Simulation summary

Within r²SCAN0, Rb2K2RhO4 [C2/m, No. 12] is found to have a calculated largest gap near E_F of 3.567 eV, a calculated highest occupied to lowest unoccupied eigenvalue gap of 3.567 eV and a largest local magnetic moment (spin contribution) of 1.597 μ_B.
Within DFT-HSE06, BaMg2P2O8 [R-3, No. 148] is found to have a calculated largest gap near E_F of 7.446 eV and a calculated highest occupied to lowest unoccupied eigenvalue gap of 7.446 eV.
Within DFT-HSE06, In5Ga2P5As2 [Cm, No. 8] is found to have a calculated largest gap near E_F of 0.913 eV and a calculated highest occupied to lowest unoccupied eigenvalue gap of 0.913 eV.
Within DFT-HSE06, LuH2O2Cl [Pnma] is found to have a calculated largest gap near E_F of 6.442 eV and a calculated highest occupied to lowest unoccupied eigenvalue gap of 6.442 eV.
Within DFT-HSE06, a substitutional Cl impurity at the Se site in Cd4SSeTe2 [I-42m, No. 121] (1/4 substitution) is found to have a calculated largest gap near E_F of 1.258 eV and a calculated highest occupied to lowest unoccupied eigenvalue gap of 0.000 eV.
Ir substituting for Zr in ZrSiO4 [I41/amd] (1 in 6) was studied in DD-r²SCANH (remark: doubtful), where its calculated largest gap near E_F equals 3.343 eV. Experimentally, undoped ZrSiO4 (body-centred tetragonal, I41/amd) has a band gap of 6.5 eV (approximate).
Within PBE0@PBE, monoclinic MgWO4 is found to have a calculated largest gap near E_F of 5.855 eV and a calculated highest occupied to lowest unoccupied eigenvalue gap of 5.855 eV. Experimentally, it has a band gap of 4.06 eV (wolframite, monoclinic).
Within DFT-HSE06, a substitutional In impurity at the Pb site (6-fold site) in Pb3O4 [P42/mbc, No. 135] (1/12 substitution) is found to have a calculated largest gap near E_F of 2.070 eV and a calculated highest occupied to lowest unoccupied eigenvalue gap of 0.000 eV. Experiment gives undoped Pb3O4 (red lead, P42/mbc) a band gap of 2.25 eV.
A substitutional N impurity at the O site in LaOH [R-3m, No. 166] (1/8 substitution) was studied in M06-SX, where its calculated largest gap near E_F equals 1.908 eV, its calculated highest occupied to lowest unoccupied eigenvalue gap equals 1.869 eV, its total spin moment per cell equals 1 μ_B and its largest local magnetic moment (spin contribution) equals 0.565 μ_B.
Neutral Se on the Br site (site 1 of 2) in Tl2SeBr6 [I4/m, No. 87] (simulation box of 36 atoms) was studied in DFT (LDA), where its calculated largest gap near E_F equals 1.262 eV and its calculated highest occupied to lowest unoccupied eigenvalue gap equals 0.000 eV.
Within HSE06+D3(BJ), a neutral Sn-on-Se antisite (site 2 of 3) in Hf3SnSe8 [P2/m] (24-atom cell) is found to have a calculated largest gap near E_F of 0.731 eV and a calculated highest occupied to lowest unoccupied eigenvalue gap of 0.731 eV.
Within DFT-HSE06, Cd4AsSe2I [I-42m] is found to have a calculated largest gap near E_F of 1.253 eV and a calculated highest occupied to lowest unoccupied eigenvalue gap of 1.253 eV.
Within DFT-HSE06, a neutral H interstitial in SnClBr [Pnma] (24-atom cell) is found to have a calculated largest gap near E_F of 3.095 eV and a calculated highest occupied to lowest unoccupied eigenvalue gap of 0.000 eV.
Within DD-PBE0, a substitutional Pd impurity at the Hg site in wurtzite-stannite Cu2HgSiS4 (1/4 substitution) is found to have a calculated largest gap near E_F of 0.831 eV and a calculated highest occupied to lowest unoccupied eigenvalue gap of 0.343 eV.
Within HISS, a neutral P vacancy (next to 2 Al and 2 In) in In4AlP3As2 [Imm2] (30-atom cell) is found to have a calculated largest gap near E_F of 1.150 eV and a calculated highest occupied to lowest unoccupied eigenvalue gap of 0.000 eV.
A substitutional Si impurity at the Li site in ferroelectric LiNbO3 [R3c, No. 161] (1/8 substitution) was studied in DFT-HSE06, where its calculated largest gap near E_F equals 3.734 eV, its calculated highest occupied to lowest unoccupied eigenvalue gap equals 0.587 eV, its total spin moment per cell equals 3 μ_B and its largest local magnetic moment (spin contribution) equals 0.417 μ_B. In the lab, undoped LiNbO3 (R3c) shows a band gap of 4.0 eV (approximate value).
A neutral Al monovacancy (site 2 of 2) in BiFeAl2O6 [R3, No. 146] (simulation box of 40 atoms) was studied in r²SCAN+rVV10 (remark: not the ground state; doubtful), where its calculated largest gap near E_F equals 0.254 eV.
Neutral Cd on the Ba site in Ba2CdH6 [I4/mmm, No. 139] (simulation box of 36 atoms) was studied in DFT-PBEsol, where its calculated largest gap near E_F equals 1.063 eV and its calculated highest occupied to lowest unoccupied eigenvalue gap equals 1.063 eV.
MoZnInF6 [P312, No. 149] was studied in RS-DDH, where its calculated largest gap near E_F equals 5.293 eV, its calculated highest occupied to lowest unoccupied eigenvalue gap equals 5.293 eV and its largest local magnetic moment (spin contribution) equals 2.014 μ_B.
Se substituting for Br (site 1 of 3) in NaGaBr4 [Pnma] (1 in 16) was studied in DFT (LDA), where its calculated largest gap near E_F equals 2.303 eV and its calculated highest occupied to lowest unoccupied eigenvalue gap equals 0.063 eV.
A substitutional Ba impurity at the K site (7-fold site) in K2HSBr [P21/m, No. 11] (1/12 substitution) was studied in DFT-HSE06, where its calculated largest gap near E_F equals 4.391 eV and its calculated highest occupied to lowest unoccupied eigenvalue gap equals 0.000 eV.
Nb substituting for V in CaV2O6 [C2/m] (1 in 6) was studied in DD-PBE0, where its calculated largest gap near E_F equals 5.508 eV and its calculated highest occupied to lowest unoccupied eigenvalue gap equals 5.508 eV.
Within DFT-HSE06, a substitutional Cu impurity at the Sc site in Sc4C3 [I-43d, No. 220] (1/16 substitution) is found to have a calculated largest gap near E_F of 0.785 eV and a calculated highest occupied to lowest unoccupied eigenvalue gap of 0.000 eV.
A substitutional I impurity at the S site (site 1 of 6) in CdZn7S6Se2 [Cm, No. 8] (1/12 substitution) was studied in vdW-DF3-opt1 (remark: doubtful: the cell, or its vacuum, may be too small for this result), where its calculated largest gap near E_F equals 1.223 eV.